## InB3N2Sb2 (space group P-4m2)
r2SCAN+SOC results
density of electronic states g(E) within roughly 0.2 eV on either side of the Fermi level: 0.135 states/eV per atom

## Ru3Rh2Ag (space group P3m1)
r2SCAN meta-GGA results
ΔEf: 0.16 eV atom⁻¹

## ZrAuCl6 (space group P-1)
rVV10 results
remark: without LO-TO splitting
highest phonon wavenumber at q = 0 (without LO–TO splitting): 327 cm^-1

## Mg5PdAl (space group P4/mmm), lattice parameters set to Mg5PdIn values
r2SCAN meta-GGA results
⟨dNN⟩: 2.823 Å
avg. NN distance at the Al site (12 neighbors): 3.117 Å

## TaMoW6 (space group Cmmm)
GGA-PBEsol results
electrical resistivity at 300 K: 4.5 μΩ·cm

## Ba3SrAu2O4Cl2 (space group Cm)
r2SCAN meta-GGA results
density: 5.693 g/cc
⟨dNN⟩: 2.370 Å
cell parameter a: 19.38 Å
lattice parameter b: 4.240 Å
c: 7.362 Å
β angle of the conventional unit cell: 97.37 deg

## PdIn (space group P63/mmc)
MS2 results
remark: doubtful: it includes the strain energy of another functional's geometry
ΔEf: -0.44 eV atom⁻¹
expt.: PdIn (Pm-3m): formation enthalpy -122.8 kJ/mol (powder, 320 K, liquid-tin solution calorimetry)

## PbZrF6 (lead hexafluorozirconate) (space group Fm-3m)
DFT-LDA results
remark: without LO-TO splitting
highest phonon wavenumber at q = 0 (without LO–TO splitting): 631 cm^-1

## BeCdSSe (space group Pmm2)
PET-OMAD-S (machine-learned potential) results
cell volume per atom: 20.4 Å³ per atom

## WMoGa (space group I4mm)
vdW-DF3-opt2 results
ΔEf: 0.04 eV atom⁻¹

## Zn3Se2Te (space group C222)
GGA-PBEsol results
bulk modulus B0: 66 GPa

## BaSr8As6 (space group R-3)
GGA-PBEsol results
theoretical band gap: 0.51 eV